With HSE06, we obtain for ordered Ga0.75Al0.25P (space group I-42m) a calculated minimum vertical gap between the valence and conduction bands of 2.31 eV, a density of 3.66 g/cm³ and an energy relative to the most stable decomposition products of 4 meV/atom.

When Y3GaO6 (Cmc21) is measured, the band gap is 5.49 eV (powder, UV-visible absorption). Calculations on Y3GaO6 (space group Cmc21) with HSE06 yield a calculated minimum vertical gap between the valence and conduction bands of 5.57 eV and a calculated E_gap with SO coupling of 5.45 eV.

With HSE06, we obtain for CdInAsS (space group R3m) a calculated minimum vertical gap between the valence and conduction bands of 0.92 eV and a calculated E_gap with SO coupling of 0.79 eV.

Calculations on K2Mg3H8 (space group Cmmm) with HSE06 yield a calculated minimum vertical gap between the valence and conduction bands of 4.85 eV.

In experiments on GaN (2H, P63mc), the band gap is 3.39 eV (direct). Calculations on rock-salt GaN (space group Fm-3m) with r²SCAN yield a calculated minimum vertical gap between the valence and conduction bands of 3.38 eV.

Calculations on CaSi6N8 (space group Imm2) with HSE06 yield a calculated minimum vertical gap between the valence and conduction bands of 4.84 eV.

With HSE06, we obtain for CuCd2AlTe4 (space group I-42m) a calculated minimum vertical gap between the valence and conduction bands of 1.84 eV.

With HSE06, we obtain for BiCuOSe (space group P4/nmm) a calculated minimum vertical gap between the valence and conduction bands of 1.23 eV.

Calculations on MnAl2Te4 (space group I-42m) with HSE06 yield a calculated minimum vertical gap between the valence and conduction bands of 2.18 eV and a calculated E_gap with SO coupling of 1.82 eV.

Measurements on CuCrSnSe4 (cubic, Fd-3m) find a band gap of 0.5 eV. Calculations on CuCrSnSe4 (space group Imma) with HSE06 yield a calculated minimum vertical gap between the valence and conduction bands of 0.55 eV.

With HSE06, we obtain for elpasolite Rb2NaAlF6 (space group Fm-3m) a calculated minimum vertical gap between the valence and conduction bands of 9.46 eV.

As measured, BaAl(BO3)F2 (P-62c) has an optical gap of 7.52 eV (UV absorption edge). Calculations on BaAl(BO3)F2 (space group P-62c) with HSE06 yield a calculated minimum vertical gap between the valence and conduction bands of 8.40 eV.

With HSE06, we obtain for ScAlO3 perovskite a calculated minimum vertical gap between the valence and conduction bands of 6.74 eV.

Calculations on MgPt3O6 (space group Cmmm) with HSE06 yield a calculated minimum vertical gap between the valence and conduction bands of 1.37 eV.

Calculations on BaZn(CO3)2 (space group R3) with HSE06 yield a calculated minimum vertical gap between the valence and conduction bands of 5.69 eV.

With HSE06, we obtain for InAsSe (space group Pbam) a calculated minimum vertical gap between the valence and conduction bands of 1.51 eV.

With HSE06, we obtain for Mg2ZnS3 (space group Cc) a calculated minimum vertical gap between the valence and conduction bands of 4.14 eV.

Calculations on Be2GeSiN4 (space group I-4) with HSE06 yield a calculated minimum vertical gap between the valence and conduction bands of 4.83 eV.

With HSE06, we obtain for Mn2AlCr3Se8 (space group R-3m) a calculated minimum vertical gap between the valence and conduction bands of 1.93 eV.

With HSE06, we obtain for Ba2(O2)F2 (space group C2/m) a calculated minimum vertical gap between the valence and conduction bands of 5.03 eV.

As measured, CuBS2 (I-42d) has an optical gap of 3.61 eV (at an unstated temperature, by diffuse reflectance, on a powder). Calculations on chalcopyrite CuBS2 with HSE06 yield a calculated minimum vertical gap between the valence and conduction bands of 2.74 eV.

Calculations on O′3-Na3Ni2SbO6 with r2SCAN+U yield a calculated minimum vertical gap between the valence and conduction bands of 3.21 eV.

With HSE06, we obtain for Ba2SrThTe7 (space group Imm2) a calculated minimum vertical gap between the valence and conduction bands of 0.71 eV, a density of 5.93 g/cm³ and an energy relative to the most stable decomposition products of 44 meV/atom.

Calculations on K6MgCl8 (space group Fm-3m) with HSE06 yield a calculated minimum vertical gap between the valence and conduction bands of 6.30 eV.